Simulation summary

Calculations on HfZrCu2Si4 (P4mm) (+1% biaxial strain in the (001) plane) with GGA-PBE yield a lattice constant a of 3.737 Å, a lattice constant c of 8.952 Å, a density of 6.763 g/cm³, a mean distance to the nearest neighbour of 2.566 Å, a shortest distance from Hf to its first shell of neighbours of 2.761 Å and a longest distance from Hf to its first shell of neighbours of 3.000 Å.
Calculations on AsIn4PSb2 (R3m) ((0001) plane strained biaxially by -1.5%) with GGA-PBE yield a lattice constant a of 4.426 Å, a lattice constant c of 44.54 Å, a density of 5.331 g/cm³, a mean distance to the nearest neighbour of 2.681 Å, a shortest distance from P to its first shell of neighbours of 2.580 Å and a longest distance from P to its first shell of neighbours of 2.667 Å.
Calculations on C6Si5Sn (Pm) ((001) plane strained biaxially by +0.75%) with GGA-PBEsol yield a lattice constant a of 5.524 Å, a lattice constant b of 3.185 Å, a lattice constant c of 7.736 Å, a density of 4.040 g/cm³, a mean distance to the nearest neighbour of 1.903 Å and a shortest distance from C to its first shell of neighbours of 1.843 Å.
Calculations on AlCoCu (F-43m) with r²SCAN yield a lattice constant a of 5.541 Å, a density of 5.836 g/cm³ and a mean distance to the nearest neighbour of 2.399 Å.
Calculations on Na6CrAs4 (P63mc) with GGA-PBE yield a lattice constant a of 9.320 Å and a lattice constant c of 7.255 Å.
With GGA-PBE, we obtain for vanadium monoxide (R-3m) (-0.5% axial strain in the [0001] direction) a lattice constant a of 3.187 Å, a lattice constant c of 6.562 Å, a density of 5.777 g/cm³, a mean distance to the nearest neighbour of 2.141 Å, a shortest distance from O to its first shell of neighbours of 2.141 Å and a longest distance from O to its first shell of neighbours of 2.141 Å. In the lab, unstrained VO (cubic, defect NaCl type, Fm-3m) shows a density of 5.76 g/cm³.
With GGA-PBEsol, we obtain for GeO6Si2 (C222) ((001) plane strained biaxially by -0.8%) a lattice constant a of 5.102 Å, a lattice constant b of 8.975 Å, a lattice constant c of 5.726 Å, a density of 2.847 g/cm³, a mean distance to the nearest neighbour of 1.629 Å and a shortest distance from Ge to its first shell of neighbours of 1.729 Å.
Calculations on Ca2Cr2O5 (Pbam) with r²SCAN (remark: not the ground state) yield a lattice constant a of 5.348 Å, a lattice constant b of 10.03 Å, a lattice constant c of 3.904 Å, a density of 4.189 g/cm³, a mean distance to the nearest neighbour of 2.006 Å and a shortest distance from O to its first shell of neighbours of 1.868 Å.
With GGA-PBEsol, we obtain for W3MoSi8 (P2/m) (-1.2% biaxial strain in the (010) plane) a lattice constant a of 4.462 Å, a lattice constant b of 4.544 Å, a lattice constant c of 7.739 Å, a density of 9.230 g/cm³, a mean distance to the nearest neighbour of 2.563 Å and a shortest distance from W to its first shell of neighbours of 2.571 Å.
Calculations on Tl2CdGeTe4 (I-42m) (-2% uniaxial strain along [001]) with GGA-PBEsol yield a lattice constant a of 8.372 Å, a lattice constant c of 6.836 Å, a density of 7.653 g/cm³, a mean distance to the nearest neighbour of 2.850 Å, a shortest distance from Ge to its first shell of neighbours of 2.629 Å and a longest distance from Ge to its first shell of neighbours of 2.629 Å. Experimentally, unstrained Tl2CdGeTe4 (I-42m) has a = 8.383 Å.
With GGA-PBEsol, we obtain for CuHf2Ni (Amm2) ((010) plane strained biaxially by -0.8%) a lattice constant a of 4.033 Å, a lattice constant b of 3.257 Å, a lattice constant c of 9.736 Å, a density of 12.44 g/cm³, a mean distance to the nearest neighbour of 2.601 Å and a shortest distance from Hf to its first shell of neighbours of 2.666 Å.
With rev-vdW-DF2, we obtain for B3In2P5 (Fmm2) (pressure: 0.5 GPa) a lattice constant a of 6.661 Å, a lattice constant b of 17.95 Å, a lattice constant c of 6.273 Å, a density of 3.692 g/cm³, a mean distance to the nearest neighbour of 1.982 Å and a mean distance from the P site to its first shell of neighbours of 1.900 Å.
Calculations on AlB4N4P (R3m) ((0001) plane strained biaxially by +1.5%) with GGA-PBE yield a lattice constant a of 2.863 Å, a lattice constant c of 34.76 Å, a density of 3.174 g/cm³, a mean distance to the nearest neighbour of 1.639 Å, a shortest distance from P to its first shell of neighbours of 1.838 Å and a longest distance from P to its first shell of neighbours of 1.964 Å.
With GGA-PBEsol, we obtain for TlGaTi2S6 (Pmm2) a lattice constant a of 4.772 Å, a lattice constant b of 9.148 Å, a lattice constant c of 5.510 Å, a density of 3.880 g/cm³ and a mean distance to the nearest neighbour of 2.305 Å.
Calculations on C6Co21Mo2 (Fm-3m) with GGA-PBE yield a lattice constant a of 10.34 Å.
Calculations on selenium disulfide (C2) (pressure: 1 GPa) with PBE+D3(BJ) yield a lattice constant a of 6.933 Å, a lattice constant b of 4.137 Å, a lattice constant c of 9.328 Å, a density of 3.553 g/cm³, a mean distance to the nearest neighbour of 2.142 Å and a shortest distance from Se to its first shell of neighbours of 2.282 Å.
Calculations on CdHgSe2 (R3m) (-3% biaxial strain in the (0001) plane) with r²SCAN yield a lattice constant a of 4.233 Å, a lattice constant c of 21.92 Å, a density of 6.899 g/cm³, a mean distance to the nearest neighbour of 2.639 Å, a shortest distance from Se to its first shell of neighbours of 2.631 Å and a longest distance from Se to its first shell of neighbours of 2.654 Å.
With GGA-PBE, we obtain for IrO4Ti (Pmmm) (-1% axial strain in the [010] direction) a lattice constant a of 3.099 Å, a lattice constant b of 6.392 Å, a lattice constant c of 6.534 Å, a density of 7.802 g/cm³, a mean distance to the nearest neighbour of 1.971 Å and a shortest distance from O to its first shell of neighbours of 1.947 Å.
Calculations on orthorhombic La-123 ((001) plane strained biaxially by +3%) with GGA-PBE yield a lattice constant a of 4.030 Å, a lattice constant b of 4.104 Å, a lattice constant c of 11.64 Å, a density of 6.177 g/cm³, a mean distance to the nearest neighbour of 2.171 Å and a shortest distance from Cu to its first shell of neighbours of 1.863 Å. Measurements on Ba2LaCu3O7 (Pmmm) find a = 3.897, b = 3.934, c = 11.791 Å (X-ray powder diffraction, on the paper's own axes).
Calculations on As5Ga2In3 (I-4m2) with GGA-PBE yield a lattice constant a of 4.251 Å, a lattice constant c of 30.14 Å, a density of 5.237 g/cm³, a mean distance to the nearest neighbour of 2.592 Å, a shortest distance from Ga to its first shell of neighbours of 2.529 Å and a longest distance from Ga to its first shell of neighbours of 2.535 Å.
With GGA-PBEsol, we obtain for CuSnTi (P63mc) a lattice constant a of 4.358 Å, a lattice constant c of 5.970 Å, a density of 7.783 g/cm³, a mean distance to the nearest neighbour of 2.628 Å, a shortest distance from Sn to its first shell of neighbours of 2.527 Å and a longest distance from Sn to its first shell of neighbours of 3.217 Å. In experiments on it, a = 4.397, c = 6.017 Å (powder).
Calculations on O5SnW (Pmn21) (pressure: 3 GPa) with r²SCAN yield a lattice constant a of 3.786 Å, a lattice constant b of 3.853 Å, a lattice constant c of 13.28 Å, a density of 6.561 g/cm³, a mean distance to the nearest neighbour of 1.876 Å and a shortest distance from Sn to its first shell of neighbours of 1.925 Å.
Calculations on WPt3 (I4/mmm) with GGA-PBE yield a lattice constant a of 3.917 Å, a lattice constant c of 8.072 Å, a density of 20.62 g/cm³ and a mean distance to the nearest neighbour of 2.770 Å.
With GGA-PBEsol, we obtain for CoNiCu (Cm) (-1% uniaxial strain along [010]) a lattice constant a of 9.148 Å, a lattice constant b of 2.435 Å, a lattice constant c of 5.955 Å, a density of 9.400 g/cm³, a mean distance to the nearest neighbour of 2.416 Å and a shortest distance from Co to its first shell of neighbours of 2.390 Å.